First-principles data

At the DFT-r2SCAN level, CoB [Pnma] shows a unit cell dimension a of 5.116 angstrom, a cell length b of 3.044 angstrom, a unit cell dimension c of 3.886 angstrom, a theoretical density of 7.654 g/cc, an average nearest-neighbour interatomic distance of 1.951 angstrom and a smallest first-neighbour distance of cobalt of 2.066 angstrom. When it is measured, a = 5.247, b = 3.045, c = 3.954 Å (Guinier powder XRD, on the paper's own axes) and the density is 7.32 g/cm³ (orthorhombic).